Pb2ZrTiO6 (P4mm), -3% biaxial strain in the (100) plane by PBE -> harmonic mean of the directional hole effective masses 0.500 mₑ
8H-SiC (P63mc), +1.5% biaxial strain in the (10-10) plane by PBEsol -> mean atomic volume 10.6 Å³/atom; vs measured: unstrained SiC (8-layer polytype, P63mc): volume 10.34 Å³/atom (diffraction)
Al4ZrC4 (P-3m1), +1.5% shear strain between [11-20] and [0001] by r2SCAN+D3(BJ) -> density of states within about 0.4 eV of the Fermi energy 0.104 states/eV per atom
strontium tin titanium oxide (Sr2SnTiO6) (P4/mmm, #123), on the lattice of Ba2SnTiO6 by MS2 -> calculated band-gap energy 2.23 eV
Mo-Ta compound MoTa2 (P-3m1, #164) by PBEsol -> mean atomic volume 16.8 Å³/atom
gallium aluminum phosphide (Ga5AlP6) (Cm, #8), +1.5% shear strain between [001] and [010] by PBEsol -> total energy per atom referenced to zero strain 0.845 meV/atom, shear stress 0.836 GPa
orthorhombic GeS (Pnma) by r2SCAN+rVV10 -> formation energy -0.34 eV atom⁻¹; vs measured: formation enthalpy -69 kJ/mol (298 K)
Zn2SSe (P3m1, #156), +3% biaxial strain in the (0001) plane by revPBE+D3 -> total energy per atom referenced to zero strain 14.99 meV/atom, mean biaxial stress (tension positive) 3.928 GPa
magnesium tin oxide (MgSnO2) (P4mm, #99) by PBE+D3(BJ) -> calculated band-gap energy 1.46 eV
PdPt2Co3O6 (C2/m), at 4 GPa by r2SCAN -> density of states within about 0.4 eV of the Fermi energy 0.192 states/eV per atom
TiSi5C5Sn (P3m1, #156) by rev-vdW-DF2 -> density of states within about 0.4 eV of the Fermi energy 0.225 states/eV per atom, spin polarization near the Fermi level 8.79 %, maximum spin magnetic moment on a single atom 0.154 Bohr magnetons
tungsten molybdenum selenide (WMo3Se8) (Imm2, #44) by rev-vdW-DF2 -> formation energy -0.65 eV atom⁻¹
Ti-Sn compound TiSn (P-3m1, #164) by BLYP -> net magnetization 0.47 μB/atom
WMoC2 (Pmm2) by MS2 -> density of states within about 0.2 eV of the Fermi energy 0.180 states/eV per atom, average v_F 4.877 10⁵ m/s
LaSi2TaO8 (I-4, #82) by RPBE (remark: doubtful) -> conduction-band effective mass 3.12 mₑ
La2TiO5 (Pnma), +2% biaxial strain in the (010) plane by SevenNet-0 (machine-learned potential) -> mean atomic volume 16.1 Å³/atom; vs measured: unstrained La2TiO5 (Pnma): volume 15.47 Å³/atom (diffraction)